DFT results

Crystal & Space group & Case & experiment & Functional & Remark & Calculated bandgap [eV] \\
\hline
SnSiO4 & Cmmm & (010) surface, 12.9 Å film & - & HSE06@PBE & - & 3.25 \\
tetragonal ZrO$_{2}$ (100) & - & 9.1 Å thick & bulk ZrO2 (tetragonal, P42/nmc): band gap 5.8 eV & HSEsol & - & 4.33 \\
ordered MoSe$_{0.5}$S$_{1.5}$ & - & free-standing 2D crystal & - & DFT (LDA) & - & 1.62 \\
pyrite-type PtAs$_{2}$ & - & - & band gap 0.8 eV (thermal gap) & optB88-vdW & doubtful: the gap is so narrow that the bands may be crossed or inverted & 0.10 \\
PtPdSi$_{2}$ (010) & Pmc2$_{1}$, no. 26 & 12.0 Å thick & - & RPBE & - & 0.00 \\
ordered Zr$_{0.5}$Ti$_{0.5}$O$_{2}$ (010) & P2$_{1}$/m, no. 11 & 3.8 Å thick & bulk Zr0.5Ti0.5O2 (alloy, Pbcn): band gap 3.65 eV (diffuse reflectance at room temperature) & DFT-PBEsol & - & 4.06 \\
ordered Hf$_{0.5}$Zr$_{0.5}$C & P4/mmm, no. 123 & - & - & PBE+SOC & - & 0.00 \\
Na3LiV4O12 & C2 & - & - & DFT-HSE06 & - & 4.70 \\